DFT results

Au$_3$Bi intermetallic (space group I4/mmm) by r2SCAN meta-GGA (remark: doubtful: the cell is unstable against strain in DFT) => C$_{11}$ 107.2 GPa, C$_{12}$ 119.3 GPa, C$_{13}$ 100.2 GPa, C$_{33}$ 126.3 GPa, C$_{44}$ -15.27 GPa
C$_{18}$H$_{10}$Cl$_2$N$_2$O$_4$ (space group P2$_1$/c), pressurized to 2 GPa by rVV10 (remark: without LO-TO splitting) => highest-frequency Γ mode without LO–TO splitting 3186 cm⁻¹
C$_{26}$H$_{18}$Se$_2$ (space group P$\bar{1}$), pressurized to 2 GPa by HSE06+D3 => maximum first-shell bond length around hydrogen 1.083 Å, volume strain ε$_V$ -12.14 %
C$_2$H$_5$F$_6$N$_2$Sb (space group P2$_1$/c) by rVV10 => volume per atom 11.1 Å³/atom; vs experiment: volume 11.39 Å³/atom (143 K, diffraction)
NbW$_7$ intermetallic (space group P4/mmm), +3.6% axial strain in the [110] direction by DFT (PBEsol) => volume per atom 16.1 Å³/atom
PBr$_2$ (space group P$\bar{1}$) by PET-OMAD-S+D3(BJ) (machine-learned potential) => E$_{form}$ -0.50 eV/atom
Ni$_2$AuZn intermetallic (space group I4/mmm), biaxially strained by -2.25% in the (001) plane by PET-OMat-S (machine-learned potential) => volume per atom 13.1 Å³/atom
HfFe$_2$Pd$_9$ intermetallic (space group P4/mmm), biaxially strained by -1% in the (110) plane by r2SCAN meta-GGA => average DOS within approximately ±0.4 eV of the Fermi level 0.610 states/eV per atom, electron spin polarization in an energy window around E$_F$ -28.42 %, maximum atom-resolved spin moment 3.543 μ_B
lutetium scandium indium nitride Lu$_2$ScInN (space group P4/mmm) by PET-OMat-S (machine-learned potential) => lowest optical phonon frequency at Γ (imaginary shown as negative) 106.0 cm⁻¹
B$_2$Al$_4$As$_5$P (space group P3m1) by r2SCAN meta-GGA => average electron effective mass 0.13 m_0
iridium tungsten oxide IrWO$_4$ (space group I4$_1$md) by DFT (PBEsol) => volume per atom 11.0 Å³/atom
lanthanum iridium iron boride LaIrFeB$_2$ (space group I$\bar{4}$m2) by MACE-MPA-0 (machine-learned potential) => E$_{form}$ -0.51 eV/atom
Lu$_3$O$_4$Br (space group P4/mmm) by BLYP => theoretical band-gap energy 1.32 eV
CsOsBr6 (space group R-3m), at 1 GPa by HSE06 hybrid DFT => maximum atom-resolved spin moment 2.184 μ_B
SrCrSi4O10 (space group P4/ncc) by HSE06 hybrid DFT => E$_{form}$ -2.89 eV/atom
Au$_2$GaSn$_2$ intermetallic (space group Cmc2$_1$), -1.2% axial strain in the [010] direction by r2SCAN meta-GGA => average DOS within approximately ±0.2 eV of the Fermi level 0.245 states/eV per atom, ΔE vs. the undeformed cell 0.685 meV/atom, longitudinal stress in uniaxial tension (+) or compression (−) -0.816 GPa
Co$_6$NiPd intermetallic (space group Pm) by PBEsol+DMFT => maximum PM-phase persistent d-shell moment 0.951 μ_B, maximum equal-time d-shell moment 1.673 μ_B, quasiparticle mass enhancement 1/Z 2.402
BePb3Te3S (space group R3m), on the lattice of BeHg3Te3S by r2SCAN meta-GGA => theoretical band-gap energy 0.00 eV
CaLaIr$_3$Rh intermetallic (space group R$\bar{3}$m) by SG4 => theoretical band-gap energy 0.00 eV
Ti$_5$Nb$_4$Ir intermetallic (space group P4/mmm) by WC => average DOS within approximately ±0.2 eV of the Fermi level 1.490 states/eV per atom
W$_6$Si$_3$C$_2$N (space group P2), biaxially strained by +0.5% in the (001) plane by DFT (PBEsol) => volume per atom 12.9 Å³/atom
CrCo$_2$ intermetallic (space group Cm), pressurized to 8 GPa by DFT (PBEsol) => maximum first-shell bond length around chromium 2.493 Å, volume strain ε$_V$ -2.656 %
carbon dioxide phase III by RPA@r²SCAN => ΔE relative to P42/mnm 11.94 meV/atom
Cd$_5$HgS$_5$Te (space group P3m1), pressurized to 8 GPa by HSE06 hybrid DFT => theoretical band-gap energy 0.50 eV